{"compound": "Hf4CN2", "space_group": "P1", "system": "ordered P1 structure with 25% unlike-atom pairs", "method": "MACE-MPA-0 (machine-learned potential)", "volume per atom [Å3/atom]": 13.6}
{"compound": "Ag2ZnSiO4", "space_group": "C2/m", "method": "DFT-r2SCAN", "volume per atom [Å3/atom]": 11.4, "measured": "Ag2ZnSiO4 (Pc): volume = 12.98 Å³/atom (diffraction)"}
{"compound": "Re3Co", "space_group": "P63/mmc", "method": "PBEsol+DMFT", "largest lasting magnetic moment of any d shell in the paramagnetic regime [Bohr magnetons]": 0.202, "maximum equal-time d-shell moment [Bohr magnetons]": 1.462, "effective mass enhancement": 1.175}
{"compound": "YGe2", "space_group": "P6/mmm", "method": "DFT-r2SCAN", "crystallographic density Dx [g/cm3]": 6.029, "average nearest-neighbor distance [Å]": 2.742, "a-axis lattice constant [Å]": 4.363, "length of lattice vector c [Å]": 3.912, "avg. NN distance at the Ge site (3 neighbors) [Å]": 2.519, "measured": "a = 3.935, c = 4.139 Å (AlB2 type)"}
{"compound": "Cu3PTe4", "space_group": "I-42m", "method": "DFT-PBEsol", "DOS within ~0.2 eV of EF [states/eV per atom]": 0.212}
{"compound": "Hf4AlC3", "space_group": "P63/mmc", "system": "biaxial ε∥ = +0.5%, (11-20) plane", "method": "MACE-MPA-0 (machine-learned potential)", "strain energy [meV/atom]": 0.972, "average in-plane normal stress (+ tensile, − compressive) [GPa]": 2.111}
{"compound": "C4H12F4O2Se2Sn2", "space_group": "P-1", "system": "pressurized to 1 GPa", "method": "DD-r2SCANH", "computed lowest direct bandgap [eV]": 6.442}
{"compound": "Co2Mg3", "space_group": "P-3m1", "method": "DFT-PBEsol", "remark": "doubtful", "magnetization M [Bohr magnetons per atom]": 0.38}
{"compound": "TiNi7", "space_group": "P-6m2", "method": "MS-B86bl", "DOS within ~0.2 eV of EF [states/eV per atom]": 1.177, "spin polarization near the Fermi level [%]": -64.06, "largest on-site spin moment [Bohr magnetons]": 0.614}
{"compound": "CrIr4", "space_group": "I4/m", "method": "MACE-MPA-0 (machine-learned potential)", "bulk modulus [GPa]": 362}
{"compound": "brookite (titanium dioxide)", "system": "biaxial ε∥ = +0.75%, (001) plane", "method": "DFT-r2SCAN", "volume per atom [Å3/atom]": 10.9, "measured": "unstrained TiO2 (Pbca): volume = 10.72 Å³/atom (diffraction)"}
{"compound": "PbCaSn2O6", "space_group": "P4/mmm", "method": "AM05", "volume per atom [Å3/atom]": 13.6}
{"compound": "CuAg3Au3In5", "space_group": "P3m1", "method": "HSEsol", "volume per atom [Å3/atom]": 21.1}
{"compound": "Na2AlNiO4", "space_group": "P2/m", "system": "at 6 GPa", "method": "DFT-HSE06", "remark": "not the ground state", "largest on-site spin moment [Bohr magnetons]": 0.875}
{"compound": "Sc2CuAgO4", "space_group": "C2/m", "system": "pressurized to 1.5 GPa", "method": "DFT-r2SCAN", "volume per atom [Å3/atom]": 13.2}
{"compound": "AgS2TaO7", "space_group": "Cmcm", "system": "biaxial ε∥ = +1.6%, (100) plane", "method": "r2SCAN+D3(BJ)", "computed lowest direct bandgap [eV]": 2.610}